DFT results

Y4Sb3Bi in Fmmm was studied in r2SCAN, where its volume per atom equals 30 Å³ per atom.

Within PBEsol, Sc4ZnC2Pb in P-6m2 is found to have a volume per atom of 18 Å³ per atom.

TiTaCo4Ni2 in Pmm2 was studied in PET-OMat-S (machine-learned potential), where its volume per atom equals 12 Å³ per atom.

Within MACE-MPA-0 (machine-learned potential), Sr2MgHg3 in Cm is found to have a volume per atom of 30 Å³ per atom.

CaH2 in Fm-3m (-0.5% biaxial strain in the (001) plane) was studied in PET-MAD-S 1.6 (machine-learned potential), where its volume per atom equals 13 Å³ per atom. In the lab, unstrained CaH2 (Pnma) shows a volume of 12.25 Å³/atom (150 K, diffraction).

Within r2SCAN, ZrRuCoGa in F-43m is found to have a volume per atom of 15 Å³ per atom.

Within PBEsol, Zr4NO in Cmmm is found to have a volume per atom of 16 Å³ per atom.

AgCuAl3 in Imm2 was studied in PET-OMat-S (machine-learned potential), where its volume per atom equals 16 Å³ per atom.

boron trichloride in P6_3/m (under 8 GPa) was studied in HSE06+D3, where its volume per atom equals 18 Å³ per atom.

Within r2SCAN, NaLi2AcBi2 in P-3m1 is found to have a volume per atom of 27 Å³ per atom.

MgZn2O3 in I-4m2 was studied in PBEsol, where its volume per atom equals 12 Å³ per atom.

ScZr2Au3Al3 in Amm2 (+2% biaxial strain in the (001) plane) was studied in LDA, where its volume per atom equals 18 Å³ per atom.

Within BEEF-vdW, Ca3Cu2Zn2P4 in P-3m1 is found to have a volume per atom of 19 Å³ per atom. When it is measured, the volume is 18.71 Å³/atom (diffraction).

Ru6Al4SiGe in C2/m (+0.5% uniaxial strain along [100]) was studied in r2SCAN, where its volume per atom equals 13 Å³ per atom.

Within LDA, TiTa2VS8 in P2/m (remark: doubtful) is found to have a volume per atom of 17 Å³ per atom.

In5Ga3Te4Se4 in P3m1 was studied in r2SCAN+D3(BJ), where its volume per atom equals 31 Å³ per atom.

WMo4Si3 in I4/mcm was studied in r2SCAN, where its volume per atom equals 14 Å³ per atom.

Cs6OSe2 in P-3m1 was studied in PET-OMAD-S (machine-learned potential), where its volume per atom equals 36 Å³ per atom.

Within N12, vacancy-ordered double perovskite cesium tin(IV) iodide is found to have a volume per atom of 47 Å³ per atom. When it is measured, the volume is 43.67 Å³/atom (293 K, diffraction).

3R-tantalum disulfide in R3m (+0.5% (0001) biaxial strain) was studied in LDA, where its volume per atom equals 18 Å³ per atom. In experiments on unstrained TaS2 (Fmm2), the volume is 35.06 Å³/atom (diffraction).

Cr4NiGaC2 in P-6m2 was studied in r2SCAN, where its volume per atom equals 11 Å³ per atom.

Within BLYP, MgSc2CSn in P4/mmm is found to have a volume per atom of 19 Å³ per atom.

MgPb4SSe4 in I4/m was studied in BEEF-vdW, where its volume per atom equals 29 Å³ per atom.

Within PET-OMAD-S (machine-learned potential), La8IrRuZn6 in Cmmm (under 2 GPa) is found to have a volume per atom of 23 Å³ per atom.